{"formula": "SrPbZn2O2S2", "sg": "#156", "xc": "TASK", "theoretical direct gap Eg,dir [eV]": 3.712}
{"formula": "Sr3CaS4(110)", "sg": "#123", "case": "8.8 Å thin film", "xc": "DFT-HSE06", "theoretical direct gap Eg,dir [eV]": 3.577}
{"formula": "antimony thiophosphate (SbPS4)", "sg": "#20", "case": "(110) surface plane, 5.4 Å thin film", "xc": "HISS+SOC", "theoretical direct gap Eg,dir [eV]": 3.640}
{"formula": "SiBiTe3", "sg": "#162", "expt.": "SiBiTe3 (R-3): band gap = 0.25 eV (infrared absorption edge)", "xc": "HSEsol", "theoretical direct gap Eg,dir [eV]": 1.302}
{"formula": "HgZnSe2(100)", "sg": "#33", "case": "14.3 Å thin film", "xc": "DFT-HSE06", "theoretical direct gap Eg,dir [eV]": 1.517}
{"formula": "NaYSSe", "sg": "R3m", "case": "(11-20) surface, 4.0 Å film", "xc": "r2SCAN+D3(BJ)-ATM", "theoretical direct gap Eg,dir [eV]": 3.401}
{"formula": "Mg2CdHgTe4(11-20)", "sg": "#156", "case": "4.6 Å thin film", "xc": "DFT-HSE06", "theoretical direct gap Eg,dir [eV]": 3.002}
{"formula": "MgCd2Cl6", "sg": "C2/m", "case": "sheet, 1 layer", "xc": "TASK", "theoretical direct gap Eg,dir [eV]": 6.091}
{"formula": "zirconium trisulfide (ZrS3)", "sg": "#11", "expt.": "smallest direct gap = 2.57 eV (ZrSe3 type, single crystal, E perpendicular to b, optical absorption)", "xc": "HSE06@PBE", "theoretical direct gap Eg,dir [eV]": 2.192}
{"formula": "SrZn2F6", "sg": "#162", "xc": "DFT-HSE06", "theoretical direct gap Eg,dir [eV]": 7.313}
{"formula": "Li2ThBr6", "sg": "#162", "case": "nanosheet, 1-layer slab", "xc": "HSE06+D3(BJ)", "theoretical direct gap Eg,dir [eV]": 5.600}
{"formula": "SnPS3", "sg": "#148", "xc": "HSEsol", "theoretical direct gap Eg,dir [eV]": 2.319}
{"formula": "LaSbP2(010)", "sg": "#8", "case": "11.9 Å thin film", "xc": "DFT-HSE06", "remark": "doubtful: the cells may differ in a second way, such as a distortion that only some of them made, so their differences needn't come from the stated change", "theoretical direct gap Eg,dir [eV]": 0.485}
{"formula": "K4ZnSb2(10-10)", "sg": "#166", "case": "5.1 Å thin film", "xc": "DFT-HSE06", "theoretical direct gap Eg,dir [eV]": 0.660}
{"formula": "B3PAsSb", "sg": "Cm", "case": "(010) surface, 6.8 Å film", "xc": "DFT-HSE06", "theoretical direct gap Eg,dir [eV]": 1.478}
{"formula": "SnGeSeTe(010)", "sg": "#160", "case": "4.2 Å thin film", "xc": "AM05", "theoretical direct gap Eg,dir [eV]": 0.986}